Formula  Symmetry  System  expt.  Method  Remark  Result
HAsO3  P-1  -  -  HSE06  -  calculated band gap 4.92 eV
Ca6 Mo1 O8  Fm$\bar{3}$m  -  -  r2SCAN+rVV10  -  largest atomic moment 1.05 μB; magnetisation 0.00 T
As2 Na2 S6 Sn1  P$\bar{3}$  -  -  r2SCAN+rVV10  -  volume 22.2 Å³/atom
Ba3In2O5F2  I4/mmm  (001) surface  -  r2SCAN  -  surface energy 0.34 J/m2
P2 Sr1 Zn2  P$\bar{3}$m1  -  band gap = 1.7 eV (powder, diffuse reflectance)  HSE06  -  calculated band gap 1.47 eV
Ag1 As2 Ga3 Se2  P$\bar{4}$m2  -  -  r2SCAN+rVV10  -  bulk modulus 67 GPa
Cu1 Pt1 Y1(130)  Cmcm  -  -  r2SCAN  -  surface energy 1.18 J/m2
phosphonium bromide  P4/nmm  -  formation enthalpy = -29.5 kcal/mol (298 K, reaction and dissociation heats)  the RPA on formation and cohesion (on r2SCAN's orbitals)  -  cohesive energy by the RPA 2.51 eV per atom; formation energy by the RPA -0.21 eV per atom
AgCd2AlTe4  I-42m  -  -  HSE06  -  calculated band gap 1.77 eV
C$_{6}$H$_{4}$BO$_{2}$Br  C2/c  -  -  HSE06  -  calculated least direct gap 4.62 eV
Cr1 F6 Mg1  R$\bar{3}$  -  -  derived from the RPA on the spins' coupling (on r2SCAN+U's orbitals)  too small to rank the orders  lead of the best antiparallel order over parallel spins by the RPA 2 meV per magnetic atom
Mn23 Th6  Fm$\bar{3}$m  -  -  r2SCAN  -  net magnetic moment 1.02 μB/atom
Fe4CoAl  P4/mmm  -  -  r2SCAN  -  formation energy -0.13 eV/atom
ilmenite-type CuVO$_{3}$  R$\bar{3}$  -  -  r2SCAN+rVV10  -  lowest optical vibration at Γ 128 cm⁻¹; highest vibration at Γ, with the longitudinal shift 712 cm⁻¹
As2 Ca1 Ni4  P4$_{2}$/mnm  -  -  the RPA on formation and cohesion (on r2SCAN's orbitals)  -  cohesive energy by the RPA 3.96 eV per atom
ZrCo6Ge6  P6/mmm  -  -  r2SCAN  -  shear modulus 110 GPa; Young's modulus 276 GPa